Calculated properties

crystal  space group  theory  calculated band gap [eV]  experiment
thorium nitride iodide  P4/nmm  hybrid DFT (HSE06)  3.87  -
PoPtTe  P-3m1  r²SCAN+rVV10  0.00  -
Lu2BiSbO6  R3  hybrid DFT (HSE06)  4.34  -
cesium metaarsenite  Cc  hybrid DFT (HSE06)  4.48  -
IrTe3  P-31m  hybrid DFT (HSE06)  0.18  -
BiO4Tl5  C2/m  hybrid DFT (HSE06)  0.24  -
N3Y2Zr  Immm  DFT (r2SCAN)  0.00  -
ordered K0.5Na0.5VO3  R-3  hybrid DFT (HSE06)  4.07  -
CaF5Ga  C2/c  HSE06+D3  8.50  -
alpha-germanium selenide  Pnma  HSE06 with spin-orbit coupling  0.93  band gap 1.08 eV (powder, optical reflectance)
Ca3GeN  Pnma  r²SCAN+rVV10  0.00  -
Li2O6VW  P1  DFT (r2SCAN)  0.80  -
P2Rb2Si  Ibam  DD-r²SCANH with spin-orbit coupling  2.56  -
AuPd2Y  P4/mmm  DFT (r2SCAN)  0.00  -
gallium(III) sulfide  R-3m  r²SCAN+D4  0.55  Ga2S3 (Cc): band gap 2.8 eV
Hf3TiO8  I-42m  DD-r²SCANH with spin-orbit coupling  5.76  -
GeK2O2S  C2/m  hybrid DFT (HSE06)  4.27  -
B5Ru2Tc  P-6m2  B3LYP  0.00  -
F20GaLu3Zr2  Pmn21  hybrid DFT (HSE06)  8.52  -
AlInS3  Cc  HSE06+D3  3.41  -
CsTlCl4  I41/a  hybrid DFT (HSE06)  3.94  -
Ag2Na4Se3  Immm  hybrid DFT (HSE06)  1.52  -
Be3Br4Po  P1  r²SCAN+rVV10  3.64  -
AcAu2Si2  I4/mmm  DFT (r2SCAN)  0.00  -